Computed values

| formula | symmetry | system | lab value | theory | remark | result |
|---|---|---|---|---|---|---|
| CrN2Nb | P4/mmm, #123 | - | - | MACE-MPA-0 (machine-learned potential) | - | elastic constant C44 22.84 GPa; Poisson's ratio (Hill average) 0.386 |
| SnSi2Ge3 | P3m1 | - | - | PET-MAD-S 1.6 (machine-learned potential) | - | elastic constant C44 32.65 GPa; Poisson's ratio (Hill average) 0.267; Vickers hardness (empirical estimate) 5.568 GPa; longitudinal speed of sound in a polycrystal 5.029 km/s; transverse speed of sound in a polycrystal 2.837 km/s; elastic Debye temperature 327.0 K |
| Li3Pb | Fm-3m, #225 | - | - | GGA-PBE | - | elastic constant C44 31.80 GPa; Poisson's ratio (Hill average) 0.231 |
| AsCsO2 | P63/mmc, #194 | - | - | MACE-MPA-0 (machine-learned potential) | - | elastic constant C44 30.36 GPa; Poisson's ratio (Hill average) 0.275; longitudinal speed of sound in a polycrystal 4.529 km/s; transverse speed of sound in a polycrystal 2.522 km/s; elastic Debye temperature 323.3 K |
| In2AlAs3 | I-4m2 | - | - | PET-MAD-S 1.6 (machine-learned potential) | - | elastic constant C44 40.48 GPa; Poisson's ratio (Hill average) 0.288; Vickers hardness (empirical estimate) 4.523 GPa; longitudinal speed of sound in a polycrystal 4.469 km/s; transverse speed of sound in a polycrystal 2.438 km/s; elastic Debye temperature 271.8 K |
| MnO6Ti2Zn | R3, #146 | - | - | MACE-MPA-0 (machine-learned potential) | - | elastic constant C44 39.52 GPa; Poisson's ratio (Hill average) 0.353; longitudinal speed of sound in a polycrystal 7.323 km/s; transverse speed of sound in a polycrystal 3.493 km/s; elastic Debye temperature 524.9 K |
| ordered HgSe0.5Te0.5 | P3m1, #156 | in the unit cell of Cd2SeTe | - | GGA-PBE | doubtful | elastic constant C44 10.01 GPa; Poisson's ratio (Hill average) 0.380; longitudinal speed of sound in a polycrystal 2.735 km/s; transverse speed of sound in a polycrystal 1.203 km/s; elastic Debye temperature 126.0 K |
| CuNbO3 | R-3c, #167 | - | - | SevenNet-0+D3(BJ) (machine-learned potential) | - | elastic constant C44 64.54 GPa; highest zone-centre vibration of the computed cell 806.8 cm⁻¹; Poisson's ratio (Hill average) 0.387; longitudinal speed of sound in a polycrystal 6.793 km/s; transverse speed of sound in a polycrystal 2.922 km/s; elastic Debye temperature 438.8 K |
| Cu3KO2 | R-3m, #166 | - | - | MACE-MPA-0 (machine-learned potential) | - | elastic constant C44 1.81 GPa; Poisson's ratio (Hill average) 0.447; longitudinal speed of sound in a polycrystal 3.209 km/s; transverse speed of sound in a polycrystal 0.997 km/s; elastic Debye temperature 130.3 K |
| LaNaOS | P4/nmm, #129 | - | - | MACE-MPA-0 (machine-learned potential) | - | elastic constant C44 22.17 GPa |
| Al9Co2K | P6/mmm, #191 | - | - | MACE-MPA-0 (machine-learned potential) | - | elastic constant C44 56.88 GPa; Poisson's ratio (Hill average) 0.242; longitudinal speed of sound in a polycrystal 6.500 km/s; transverse speed of sound in a polycrystal 3.793 km/s; elastic Debye temperature 478.8 K |
| HfMoP2 | P-3m1, #164 | - | - | MACE-MPA-0 (machine-learned potential) | - | elastic constant C44 183.0 GPa; Poisson's ratio (Hill average) 0.264; longitudinal speed of sound in a polycrystal 6.172 km/s; transverse speed of sound in a polycrystal 3.495 km/s; elastic Debye temperature 462.5 K |
| Ge2Os2Th | I4/mmm, #139 | - | - | SevenNet-0 (machine-learned potential) | - | elastic constant C44 15.25 GPa; Poisson's ratio (Hill average) 0.423; longitudinal speed of sound in a polycrystal 3.626 km/s; transverse speed of sound in a polycrystal 1.324 km/s; elastic Debye temperature 168.8 K |
| ordered HgS0.5Se0.5 | P-4m2, #115 | in the unit cell of Cd2SSe | - | GGA-PBEsol | - | elastic constant C44 14.72 GPa; Poisson's ratio (Hill average) 0.413; longitudinal speed of sound in a polycrystal 3.146 km/s; transverse speed of sound in a polycrystal 1.214 km/s; elastic Debye temperature 137.5 K |
| HgMg2STe2 | P3m1 | - | - | PET-OMat-S (machine-learned potential) | - | elastic constant C44 13.51 GPa; Poisson's ratio (Hill average) 0.334; longitudinal speed of sound in a polycrystal 3.481 km/s; transverse speed of sound in a polycrystal 1.737 km/s; elastic Debye temperature 184.3 K |
| B2 CuSc | Pm-3m, #221 | - | - | r²SCAN | - | elastic constant C44 50.45 GPa; Poisson's ratio (Hill average) 0.303; longitudinal speed of sound in a polycrystal 5.370 km/s; transverse speed of sound in a polycrystal 2.853 km/s; elastic Debye temperature 369.0 K |
| CuAu-I ordered In0.5Ga0.5As | - | - | - | SevenNet-0 (machine-learned potential) | - | elastic constant C44 23.70 GPa; Poisson's ratio (Hill average) 0.308; Vickers hardness (empirical estimate) 3.161 GPa; longitudinal speed of sound in a polycrystal 3.808 km/s; transverse speed of sound in a polycrystal 2.005 km/s; elastic Debye temperature 223.4 K |
| GaInN3Sc | P3m1, #156 | - | - | PET-OMAD-S (machine-learned potential) | - | elastic constant C44 87.73 GPa; Poisson's ratio (Hill average) 0.292; longitudinal speed of sound in a polycrystal 6.842 km/s; transverse speed of sound in a polycrystal 3.706 km/s; elastic Debye temperature 553.0 K |
| Co6Pd | P-3m1, #164 | - | - | MEAM (force field) | - | elastic constant C44 82.31 GPa |
| F3KSn | Pm-3m, #221 | - | - | GGA-PBEsol | - | elastic constant C44 6.45 GPa; Poisson's ratio (Hill average) 0.360; longitudinal speed of sound in a polycrystal 4.190 km/s; transverse speed of sound in a polycrystal 1.961 km/s; elastic Debye temperature 241.6 K |
| C6PbSi5 | P3m1, #156 | - | - | PET-OMAD-S+D3(BJ) (machine-learned potential) | - | elastic constant C44 106.4 GPa |
| alpha-GeTe | R3m | - | Poisson's ratio = 0.25 (rhombohedral, ceramic, 300 K, derived from ultrasonic sound velocities), longitudinal speed of sound = 3.3 km/s (polycrystal, resonant ultrasound spectroscopy), transverse speed of sound = 1.8 km/s (polycrystal, resonant ultrasound spectroscopy), Debye temperature = 166 K (calorimetric, low-temperature limit) | PET-OMat-S (machine-learned potential) | - | elastic constant C44 23.72 GPa; Poisson's ratio (Hill average) 0.228; longitudinal speed of sound in a polycrystal 3.071 km/s; transverse speed of sound in a polycrystal 1.822 km/s; elastic Debye temperature 197.0 K |
| K4PbP2 | R-3m | - | - | SevenNet-l3i5 (machine-learned potential) | - | elastic constant C44 6.45 GPa; Poisson's ratio (Hill average) 0.280; longitudinal speed of sound in a polycrystal 2.900 km/s; transverse speed of sound in a polycrystal 1.603 km/s; elastic Debye temperature 156.1 K |
| α-Al | - | - | C44 = 28.3 GPa (at room temperature, on a single crystal), Poisson's ratio = 0.34 (pure, soft), longitudinal speed of sound = 6.4 km/s (isotropic material), transverse speed of sound = 3040 m/s (298 K, rolled), Debye temperature = 395 K (fcc) | WC | - | elastic constant C44 40.95 GPa; Poisson's ratio (Hill average) 0.303; longitudinal speed of sound in a polycrystal 6.989 km/s; transverse speed of sound in a polycrystal 3.714 km/s; elastic Debye temperature 489.2 K |
| O2Ti | P42/mnm, #136 | in the unit cell of ZrO2 | unstrained O2Ti (phase not stated): longitudinal speed of sound = 9.15 km/s (298 K), transverse speed of sound = 5.13 km/s (298 K), Debye temperature = 758 K (approximate); unstrained O2Ti (rutile, P42/mnm): Poisson's ratio = 0.28 | MACE-MPA-0 (machine-learned potential) | - | elastic constant C44 31.85 GPa; Poisson's ratio (Hill average) 0.185; longitudinal speed of sound in a polycrystal 4.622 km/s; transverse speed of sound in a polycrystal 2.874 km/s; elastic Debye temperature 397.7 K |
| AlCo3Cu4 | P3m1, #156 | - | - | SevenNet-0 (machine-learned potential) | - | elastic constant C44 31.86 GPa |
| ordered MgS0.8Se0.2 | R3m, #160 | - | - | PET-OMat-S (machine-learned potential) | - | elastic constant C44 15.57 GPa |
| GaP | P63mc, #186 | in the unit cell of InP | unstrained GaP (F-43m): Poisson's ratio = 0.31 (single crystal), longitudinal speed of sound = 6.3 km/s, transverse speed of sound = 3.75 km/s; unstrained GaP (zincblende, F-43m): Debye temperature = 450 K (0 K) | PET-OMat-S (machine-learned potential) | - | elastic constant C44 31.93 GPa; Poisson's ratio (Hill average) -0.078; longitudinal speed of sound in a polycrystal 4.470 km/s; transverse speed of sound in a polycrystal 3.273 km/s; elastic Debye temperature 352.7 K |
| LaScTe3 | P3m1, #156 | in the unit cell of LaAlTe3 | - | MACE-MPA-0+D3(BJ) (machine-learned potential) | - | elastic constant C44 5.11 GPa; Poisson's ratio (Hill average) 0.422 |
| AgNi | P-6m2, #187 | - | - | PET-OMat-S (machine-learned potential) | - | elastic constant C44 38.61 GPa |
| As5O9Rb3 | P31m, #157 | - | - | SevenNet-l3i5 (machine-learned potential) | - | elastic constant C44 4.65 GPa; Poisson's ratio (Hill average) 0.312; longitudinal speed of sound in a polycrystal 2.507 km/s; transverse speed of sound in a polycrystal 1.310 km/s; elastic Debye temperature 155.6 K |
| AlCsO4Si | P63, #173 | - | - | SevenNet-l3i5 (machine-learned potential) | - | elastic constant C44 43.29 GPa; Poisson's ratio (Hill average) 0.231; longitudinal speed of sound in a polycrystal 5.910 km/s; transverse speed of sound in a polycrystal 3.494 km/s; elastic Debye temperature 451.8 K |